Simulation summary

SnSi2CO8 (P-4m2) was studied in DFT-PBEsol, where its energy of formation equals -1.75 eV per atom.
Within MACE-MPA-0 (machine-learned potential), monoclinic ordered Sn₀.₂₅Ge₁.₇₅Pb (Cm) is found to have a volume of 30.2 Å³ per atom.
PtTe (R-3m) (+1% biaxial strain in the (0001) plane) was studied in PBE+D3(BJ), where its strain normal to the (0001) plane equals -1.245 %.
Within MACE-MPA-0 (machine-learned potential), tetragonal Sn₃PbSe₂Te₂ (I4/mmm) (-1.5% biaxial strain in the (001) plane) is found to have a volume of 30.2 Å³ per atom.
When Mg0.25Zn0.75O (alloy, P63mc) is measured, the band gap is 3.83 eV (film, optical absorption). Within HSE06@PBE, monoclinic ordered Mg₀.₂₅Zn₀.₇₅O (Cm) (+1% uniaxial strain along [001], other dimensions held) is found to have a theoretical band gap of 3.09 eV.
monoclinic Ti₃SiO₈ (P2/m) (-3.6% biaxial strain in the (001) plane) was studied in HSE03, where its theoretical smallest direct gap equals 2.968 eV.
Within PET-OMat-S (machine-learned potential), orthorhombic ordered Ta₀.₇₅Nb₀.₂₅Si (Pmmm) is found to have an energy of formation of -0.09 eV per atom.
Measurements on KTaO3 (Pm-3m) find an electron mass of 0.5 m_e (density-of-states, degenerate n-type, Schottky barrier tunnelling). Within GLLB-SC, orthorhombic potassium tantalate (KTaO₃) (Pnma) is found to have a mean electron mass of 1.37 electron masses.
In the lab, SrCuO2 (P4/mmm) shows a = 3.928, c = 3.433 Å. In the lab, SrCuO2 (Cmcm) shows a density of 5.32 g/cm³ (single crystal, X-ray density). Within DFT-PBEsol, infinite-layer SrCuO2 (P4/mmm) is found to have a density of 5.843 g/cm³, a mean distance to the nearest neighbour of 2.109 Å, a lattice constant a of 3.894 Å, a lattice constant c of 3.434 Å and a mean distance from the Cu site to its 4 nearest neighbours of 1.947 Å.
Within DFT-PBE, tetragonal WReO₆ (P4/mmm) is found to have a volume of 13.9 Å³ per atom.
Within PBE+D3(BJ), trigonal WVS₂Se₂ (P3m1) is found to have a density of states within about 0.2 eV of the Fermi level of 0.283 states/eV per atom, a spin polarisation near the Fermi level of -37.96 % and a largest spin moment on one atom of 0.719 μB.
trigonal Cd₅HgS₅Se (P3m1) was studied in PET-OMAD-S (machine-learned potential), where its elastic constant C44 equals 13.35 GPa, its Poisson's ratio (Hill average) equals 0.377, its longitudinal speed of sound in a polycrystal equals 3.797 km/s, its transverse speed of sound in a polycrystal equals 1.685 km/s and its elastic Debye temperature equals 192.7 K.
Within DFT-PBE, monoclinic ordered In₀.₅Al₀.₅Sb (Cm) is found to have a mean electron mass of 0.05 electron masses.
Within DFT (LDA), orthorhombic TaMo (Cmmm) is found to have a density of states within about 0.2 eV of the Fermi level of 0.642 states/eV per atom and a mean Fermi velocity of 7.225 10⁵ m/s.
monoclinic GeSiCSn (Cm) was studied in DFT-PBEsol, where its volume equals 17.9 Å³ per atom.
Within DFT-PBE, Ta2NbSi6 (C222) (+1.6% biaxial strain in the (001) plane) is found to have a theoretical band gap of 0.00 eV.
Within PBE+D3(BJ), AlCl3 (C2/m) is found to have a mean electron mass of 1.08 electron masses.
orthorhombic LiSbF₂Br₂ (Pmn2₁) was studied in DFT (LDA), where its theoretical band gap equals 2.63 eV.
Experiment gives unstrained Cu6Hg3As4S12 (R3) a = 13.73, c = 9.329 Å (diffraction). Experiment gives unstrained Cu6Hg3As4S12 (aktashite, R3) a density of 5.5 g/cm³. aktashite (Cu₆Hg₃As₄S₁₂) (-1% uniaxial strain along [0001]) was studied in DFT-PBEsol, where its lattice constant a equals 13.67 Å, its lattice constant c equals 9.156 Å, its density equals 5.606 g/cm³, its mean distance to the nearest neighbour equals 2.296 Å, its shortest distance from S to its first shell of neighbours equals 2.236 Å and its longest distance from S to its first shell of neighbours equals 2.565 Å.
monoclinic Tl₂Ga₂S₃Se (Pm) was studied in DFT-PBEsol, where its theoretical band gap equals 0.98 eV.
orthorhombic BaSrCu₂O₄ (Amm2) (-1.6% uniaxial strain along [100]) was studied in DFT-PBEsol, where its density of states within about 0.2 eV of the Fermi level equals 0.180 states/eV per atom.
In2Ga2NAs3 (Pm) (+1% biaxial strain in the (100) plane, other dimensions held) was studied in DFT-PBEsol, where its energy relative to the unstrained cell equals 2.106 meV/atom and its mean in-plane stress, positive in tension equals 1.588 GPa.
Within DFT-PBE, trigonal MgCd₂O₃ (P3̄m1) (-1% biaxial strain in the (0001) plane) is found to have a lattice constant a of 3.210 Å, a lattice constant c of 8.174 Å, a density of 6.764 g/cm³, a mean distance to the nearest neighbour of 2.265 Å, a shortest distance from Cd to its first shell of neighbours of 2.354 Å and a longest distance from Cd to its first shell of neighbours of 2.380 Å.
tetragonal Sr₂FeVO₆ (P4/mmm) was studied in PET-OMat-S (machine-learned potential), where its volume equals 12.1 Å³ per atom.
Within DFT-PBE, WTiO4 (Cmmm) (+3.6% uniaxial strain along [100], other dimensions held) is found to have a density of states within about 0.2 eV of the Fermi level of 0.669 states/eV per atom, an energy relative to the unstrained cell of 22.70 meV/atom and a uniaxial stress, positive in tension of 17.93 GPa.
Within GW (G0W0@PBE), In2Ga2SSe3 (P3m1) (-3% biaxial strain in the (0001) plane) is found to have a theoretical smallest direct gap of 1.925 eV.
Within DFT-r2SCAN, cubic Zn₆MnO₈ (Fm3̄m) (remark: without LO-TO splitting) is found to have a top optical phonon of 598 cm⁻¹.
Within DFT-PBE, orthorhombic Ni₃Cu (Cmmm) (remark: doubtful: it includes the strain energy of another functional's geometry) is found to have an energy of formation of 0.05 eV per atom.
orthorhombic InGaPAs (Pmm2) was studied in PET-MAD-S 1.6 (machine-learned potential), where its energy of formation equals -0.40 eV per atom.
Within MACE-MPA-0 (machine-learned potential), monoclinic Mn₂SiMoO₇ (Cm) is found to have a volume of 13.3 Å³ per atom.
Experiment gives MoS2 (R3m) at ambient pressure a volume of 17.73 Å³/atom (diffraction). Within DFT (LDA), 3R-MoS2 (R3m) (at 0.5 GPa) is found to have a volume of 16.7 Å³ per atom.
Within DFT-r2SCAN, trigonal SnMoSSe₃ (P3m1) (remark: doubtful: it includes the strain energy of another functional's geometry) is found to have an energy of formation of -0.32 eV per atom.